1. MoCl3 [R-3c]: DFT (LDA) atomic volume 20.0 Å3/atom [measured: MoCl3 (C2/c): volume 22.32 Å³/atom (diffraction)]
2. intermetallic MgTiIrGa [F-43m]: DFT-PBEsol atomic volume 14.7 Å3/atom
3. InGa<sub>5</sub>BN<sub>7</sub> [R3m]: DFT-r2SCAN atomic volume 11.2 Å3/atom
4. V2Pd [P4/nmm], at 2 GPa: DFT (LDA) atomic volume 13.0 Å3/atom
5. Ba<sub>2</sub>LuAsO<sub>6</sub> [Fm-3m]: DFT-PBEsol atomic volume 13.3 Å3/atom
6. CdZn2SSe2 [Imm2]: r²SCAN+D4 atomic volume 23.2 Å3/atom
7. CaAg<sub>2</sub>SiS<sub>4</sub> [I222]: DFT-r2SCAN atomic volume 21.2 Å3/atom
8. Sc2GeMoO8 [I-4]: DFT-PBEsol atomic volume 10.4 Å3/atom
9. intermetallic Au<sub>2</sub>Ag<sub>3</sub> [Immm]: DFT-PBEsol atomic volume 16.8 Å3/atom
10. hafnium niobium phosphide (HfNbP) [P-62m]: DFT-HSE06 atomic volume 16.6 Å3/atom
11. intermetallic CoAuSn<sub>4</sub> [P4/mmm]: HSE03 atomic volume 22.1 Å3/atom
12. KGeH<sub>3</sub> [P2<sub>1</sub>/m]: DFT-PBEsol atomic volume 16.0 Å3/atom